DFT-PBE predicts that zincblende ZnS (F-43m) (-1% uniaxial strain along [110]) has a volume per atom of 20 Å³ per atom. When unstrained ZnS (F-43m) is measured, the volume is 19.78 Å³/atom (diffraction).
GFN1-xTB (tight binding) predicts that AlGa3P4 (P-43m) has a volume per atom of 22 Å³ per atom.
GFN1-xTB (tight binding) predicts that InGaAl2P4 (R3m) (-0.75% uniaxial strain along [0001]) has a volume per atom of 23 Å³ per atom.
DFT-PBEsol gives Pb2SnSe3 (Pmmm) (at 1.5 GPa) a volume per atom of 24 Å³ per atom.
DFT-r2SCAN gives Pb2GeSn (P3m1) (at 1 GPa) a volume per atom of 34 Å³ per atom.
DFT-r2SCAN gives Mg3Zn2CdO6 (Pm) (-1.6% uniaxial strain along [010]) a volume per atom of 12 Å³ per atom.
DFT-PBEsol gives RuCoB2 (P2_1/m) a volume per atom of 9 Å³ per atom.
MACE-MPA-0 (machine-learned potential) predicts that SnSi5C6 (R3) (-0.8% biaxial strain in the (0001) plane) has a volume per atom of 11 Å³ per atom.
DFT-PBEsol gives HfVS4 (P-4m2) a volume per atom of 18 Å³ per atom.
r2SCAN+D3(BJ)-ATM predicts that GaAl3As4 (Amm2) (+3% uniaxial strain along [100]) has a volume per atom of 23 Å³ per atom.
DFT-PBE predicts that CdZnS2 (P3m1) (-1.2% uniaxial strain along [0001]) has a volume per atom of 23 Å³ per atom.
DFT-PBEsol predicts that cubic perovskite CaMoO3 (Pm-3m) has a volume per atom of 12 Å³ per atom. As measured, CaMoO3 (Pnma) has a volume of 11.84 Å³/atom (diffraction).